SiPS3 (space group Pc) by rVV10 -> volume 23.2 Å³ per atom
trigonal Cd<sub>2</sub>SeTe (space group P3m1) by Stillinger-Weber (force field) -> shear modulus (Hill average) 24.31 GPa, Young's modulus (Hill average) 62.29 GPa, energy relative to the P-4m2 structure 6.38 meV/atom
L10 FePt by PBE (remark: without LO-TO splitting) -> top optical phonon 226 cm⁻¹
monoclinic Cd<sub>4</sub>SiS<sub>6</sub> (space group Cc), +1.8% shear strain between [010] and [100] by vdW-DF-cx -> calculated smallest direct gap 1.478 eV [measured: unstrained Cd4SiS6 (monoclinic, Cc): band gap = 2.75 eV]
Rb2TaNbO6 (space group P4/mmm) by WC (remark: doubtful) -> hole mass (harmonic mean over directions) 1.474 m_e
rhombohedral Fe<sub>7</sub>O<sub>8</sub> (space group R-3m), -4.5% uniaxial strain along [0001] by LDA -> net moment 0.26 μB per atom
monoclinic IrNi<sub>3</sub>Ge<sub>2</sub>Si<sub>2</sub> (space group Pm), +2% biaxial strain in the (001) plane by MACE-MPA-0 (machine-learned potential) -> energy relative to the unstrained cell 7.098 meV/atom, mean in-plane stress, positive in tension 4.073 GPa
rhombohedral SrY<sub>2</sub>SnO<sub>6</sub> (space group R32) by r2SCAN -> calculated smallest direct gap 1.966 eV
orthorhombic LaYCuO<sub>4</sub> (space group Aem2), +2.4% biaxial strain in the (010) plane by MACE-MPA-0 (machine-learned potential) -> volume 13.7 Å³ per atom
Sb (space group Pm-3m) by PET-OMAD-S (machine-learned potential) -> longitudinal speed of sound in a polycrystal 3.818 km/s, transverse speed of sound in a polycrystal 2.089 km/s, elastic Debye temperature 226.6 K [measured: Sb (R-3m): transverse speed of sound = 1.73 km/s (293 K); Sb (rhombohedral, R-3m): Debye temperature = 200 K (298 K, calorimetric); Sb (α-As type, R-3m): longitudinal speed of sound = 3140 m/s]
hexagonal TaN (space group P6<sub>3</sub>/mmc) by PET-MAD-S 1.6 (machine-learned potential) -> elastic constant C44 192.1 GPa
RuCoIr2Si8 (space group P2/m), at 2.5 GPa by PBE -> volume 14.6 Å³ per atom
rutile-type ZnF<sub>2</sub>, -3% uniaxial strain along [001] by LDA -> hole mass (harmonic mean over directions) 2.537 m_e, energy relative to the unstrained cell 4.100 meV/atom, uniaxial stress, positive in tension -3.924 GPa
TaNb2N3 (space group P-6m2), +1% uniaxial strain along [11-20] by PBEsol -> lattice constant c 8.577 Å, density 10.57 g/cm³, mean distance to the nearest neighbour 2.211 Å, shortest distance from Ta to its first shell of neighbours 2.210 Å, longest distance from Ta to its first shell of neighbours 2.219 Å, mean transverse strain -0.227 %
orthorhombic KAu<sub>2</sub>Br<sub>3</sub> (space group Cmcm) by PBE -> calculated smallest direct gap 2.449 eV
K2S (space group Fm-3m) by PBE -> static permittivity 6.4
CrVO4-type PVO<sub>4</sub> by HSEsol (remark: not the ground state) -> net moment 0.33 μB per atom
trigonal CdHgSSe (space group P3m1), -3% biaxial strain in the (0001) plane by PBEsol -> lattice constant a 4.110 Å, lattice constant c 7.105 Å, density 6.773 g/cm³, mean distance to the nearest neighbour 2.540 Å, shortest distance from Cd to its first shell of neighbours 2.511 Å, longest distance from Cd to its first shell of neighbours 2.596 Å
rhombohedral TaTiCN (space group R3m) by SevenNet-l3i5 (machine-learned potential) -> energy of formation -1.13 eV per atom
hexagonal BaTaIr<sub>6</sub>Si<sub>4</sub> (space group P6/mmm) by LDA (remark: doubtful: it includes the strain energy of another functional's geometry) -> energy of formation -0.40 eV per atom
InGa4AlP6 (space group R3), +2% biaxial strain in the (0001) plane, other dimensions held by r2SCAN+D3(BJ) (remark: without LO-TO splitting) -> top optical phonon 422 cm⁻¹
AgLiSb2F12 (space group R-3m) by PBEsol -> lattice constant a 5.686 Å, lattice constant c 29.64 Å, density 3.519 g/cm³, mean distance to the nearest neighbour 1.947 Å, shortest distance from F to its first shell of neighbours 1.907 Å, longest distance from F to its first shell of neighbours 2.054 Å
AlB2-type YB<sub>2</sub> by PBEsol -> volume 11.8 Å³ per atom [measured: volume = 11.98 Å³/atom (diffraction)]
trigonal SnTi<sub>3</sub>O<sub>8</sub> (space group P3m1) by PBEsol (remark: doubtful) -> energy of formation -2.61 eV per atom